DFT results

tetragonal ordered Ge₀.₅Sn₀.₅S₀.₅Te₀.₅ in P4/mmm, tetragonal by GGA-PBEsol (remark: without LO-TO splitting) => ω_max(Γ) 138 cm-1
monoclinic PdFe₃ in C2/m, monoclinic by GGA-PBE (remark: not the ground state) => DOS near E_F (about ±0.4 eV) 1.457 states/eV per atom, largest on-site spin moment 2.426 μ_B
orthorhombic Li₂TiTeO₆ in Pmm2, orthorhombic by CHGNet 0.3.0 (machine-learned potential) => bulk elastic modulus 92 GPa
hexagonal close-packed V by r²SCAN => DOS near E_F (about ±0.2 eV) 1.693 states/eV per atom
D022 TiAl₃, at 1.5 GPa by PET-OMAD-S (machine-learned potential) (remark: without LO-TO splitting) => ω_max(Γ) 343 cm-1
Sr2HfZrO6 in P4/mmm by GGA-PBEsol => electron effective mass m* 0.48 mₑ
tetragonal Hf₂TaSiO₈ in P-4m2, tetragonal, at 1.5 GPa by GGA-PBE => unit-cell edge length a 3.514 Å, lattice parameter c 10.46 Å, theoretical density 8.920 g/cm3, average nearest-neighbour interatomic distance 1.989 Å, mean distance between the tantalum site and the 4 closest atoms 1.988 Å
hexagonal NbAs in P6₃/mmc, hexagonal by LDA => volume 17.2 Å³/atom; vs experiment: NbAs (I41md): volume 17.39 Å³/atom (diffraction)
rhombohedral ordered KCl₀.₅Br₀.₅ in R-3m, rhombohedral by vdW-DF2 => min. optical phonon freq. at Γ (imag. as negative) 90.54 cm-1
triclinic SnGe₂O₆ in P1, triclinic, P1 ordering, 67% unlike pairs by r²SCAN => volume 14.7 Å³/atom
tetragonal W₃Nb₂ in I4/mmm, tetragonal by GGA-PBEsol => min. optical phonon freq. at Γ (imag. as negative) 106.0 cm-1
cubic V₄AlSe₈ in F-43m, cubic by GGA-PBEsol => net spin moment 0.38 μB/atom
tetragonal Li₂BaGa₂ in I4/mmm, tetragonal by PET-OMAD-S (machine-learned potential) => C44 11.02 GPa
hexagonal MoSeTe in P-6m2, hexagonal by LDA => formation enthalpy -0.48 eV per atom
24R-SiC by GGA-PBE => calculated band-gap energy 1.73 eV; vs experiment: band gap 2.73 eV (24R, indirect, exciton energy gap, free-exciton binding energy not added, low temperature, optical absorption and luminescence)
rhombohedral In₂O₃, under biaxial strain of +1% in the (11-20) plane by HSE06@PBE => calculated minimum direct band gap 2.559 eV; vs experiment: unstrained In2O3 (Ia-3): band gap 2.7 eV